First-principles data

Q: What does LDA give for Ge₂Sn in No. 44?
A: The volume per atom is 25.4 A^3/atom.

Task: estimate the MACE-MPA-0 (machine-learned potential) result for CdIn2SnO6 in P-6m2.
Answer: bulk modulus K 92 GPa

Q: What does vdW-DF-C09 give for HfPdS₄ in No. 10?
A: The modulus of rigidity (Hill average) is 28.58 GPa, the E_VRH is 72.01 GPa and the polycrystalline Poisson's ratio ν (Hill average) is 0.260.

Task: estimate the PBEsol result for NaMn₇O₇F in No. 156 (uniaxial [0001] strain of +0.8%) (remark: not the ground state).
Answer: net magnetization 2.19 μB per atom

Q: What does PBE give for ordered Ta₀.₅Nb₀.₅C in No. 174?
A: The density is 10.10 g/cm^3, the ⟨d_NN⟩ is 2.170 Å, the a is 5.311 Å, the lattice parameter c is 6.014 Å and the average C-site bond length (5 nearest neighbors) is 2.195 Å.

Task: estimate the PBEsol result for ordered Zr₀.₄Ti₀.₆N in No. 139 ((001) biaxial strain, ε = -0.75%).
Answer: theoretical electronic band gap 0.00 eV

Q: What does GFN1-xTB (tight binding) give for Si₂CGe in No. 156 ((0001) biaxial strain, ε = -1%)?
A: The volume per atom is 16.3 A^3/atom.

Q: What does PBE give for PbGeSi₁₄ in No. 111?
A: The a is 5.578 Å, the lattice parameter c is 11.16 Å, the density is 3.220 g/cm^3, the ⟨d_NN⟩ is 2.399 Å, the distance from silicon to the closest atom in its first coordination shell is 2.375 Å and the maximum first-shell Si–neighbour separation r_max is 2.597 Å.

Experiment gives unstrained AgLa (Pm-3m) a band gap of 0 eV (a metal, no gap).
Task: estimate the PBEsol result for CsCl-type AgLa in Pm-3m (+2% biaxial strain in the (001) plane, other dimensions held).
Answer: theoretical electronic band gap 0.00 eV

In the lab, Si (Cmcm) shows a band gap of 1.3 eV (open-framework Si24, quasidirect).
Q: What does HSE03 give for open-framework silicon (Si24)?
A: The theoretical electronic band gap is 0.92 eV.

Task: estimate the PBE result for In₂B₂N₃As in No. 8 (under 10 GPa).
Answer: volume per atom 12.1 A^3/atom

Q: What does PBEsol give for HgZnSSe in No. 160?
A: The volume per atom is 23.9 A^3/atom.

Task: estimate the PBE+U result for RbGdPdO3 in C2/m.
Answer: heat of formation -2.29 eV atom⁻¹

Experimentally, SnS (Fm-3m) has a volume of 24.39 Å³/atom (diffraction).
Task: estimate the PBEsol result for rocksalt tin monosulfide.
Answer: volume per atom 23.7 A^3/atom

Task: estimate the PBE result for Ba₂H₃NSe₆ in No. 189.
Answer: heat of formation -0.49 eV atom⁻¹

Task: estimate the GW (G₀W₀@PBE) result for Mg3ZnO4 in Pm-3m.
Answer: theoretical electronic band gap 4.45 eV

Task: estimate the PBEsol result for VPbS₂ in No. 194.
Answer: volume per atom 19.5 A^3/atom

Q: What does LDA give for Sc₂CS in No. 160?
A: The heat of formation is -0.91 eV atom⁻¹.

Task: estimate the PBE+D3(BJ) result for AlB₅N₃P₃ in No. 38 (remark: without LO-TO splitting).
Answer: highest phonon wavenumber at q = 0 (without LO–TO splitting) 1571 cm-1

Q: What does LDA give for ZrRuSi in No. 189 (under 12 GPa) (remark: doubtful)?
A: The N(E) within ~0.2 eV of E_F is 0.429 states/eV per atom.

Task: estimate the PET-MAD-S 1.6 (machine-learned potential) result for In₄AlBPAs₅ in No. 8.
Answer: volume per atom 24.1 A^3/atom

Q: What does MACE-MPA-0 (machine-learned potential) give for KLaZr₂O₆ in No. 121 (+4.5% equibiaxial strain in (100), other strain components zero)?
A: The strain energy is 59.47 meV per atom and the average of the two in-plane principal stresses (tension taken as positive) is 13.28 GPa.

Q: What does PBE+D3 give for lutetium monotelluride (LuTe) in No. 225 (constrained to the LuSe lattice)?
A: The N(E) within ~0.2 eV of E_F is 0.408 states/eV per atom and the ⟨v_F⟩ is 10.00 10⁵ m/s.

Task: estimate the BLYP result for GeTiO₄ in No. 216 (remark: doubtful).
Answer: directional harmonic mean hole mass ⟨1/m_h*⟩⁻¹ 2.334 m_e

Q: What does RPBE give for CoV₂ in No. 225?
A: The N(E) within ~0.2 eV of E_F is 1.806 states/eV per atom and the ⟨v_F⟩ is 2.256 10⁵ m/s.

Task: estimate the rev-vdW-DF2 result for Pb4S2SeTe in Pmm2.
Answer: a 4.281 Å, unit-cell edge length b 4.485 Å, lattice parameter c 12.05 Å, density 7.890 g/cm^3, ⟨d_NN⟩ 2.830 Å and distance from tellurium to the closest atom in its first coordination shell 3.062 Å

Q: What does PBEsol give for Ga₃Zn in No. 221 (remark: without LO-TO splitting)?
A: The highest phonon wavenumber at q = 0 (without LO–TO splitting) is 165 cm-1.

Q: What does PBEsol give for MoFe in Cmme (+2% uniaxial strain along [100])?
A: The net magnetization is 1.05 μB per atom.

Measurements on PbHfO3 (perovskite, Pbam) find a band gap of 3.4 eV (optical measurement).
Task: estimate the PBE result for cubic lead hafnate in No. 221.
Answer: theoretical electronic band gap 2.34 eV

Task: estimate the PBE result for RuNiCu2 in Cm.
Answer: theoretical electronic band gap 0.00 eV

Task: estimate the LDA result for ordered GaSb₀.₇₅P₀.₂₅ in No. 215.
Answer: minimum optical phonon frequency ω_min at the Γ point (imaginary modes negative) 58.46 cm-1

Task: estimate the BLYP result for phosphorus pentasulfide (P₂S₅) in No. 43 (remark: doubtful).
Answer: directional harmonic mean hole mass ⟨1/m_h*⟩⁻¹ 1.379 m_e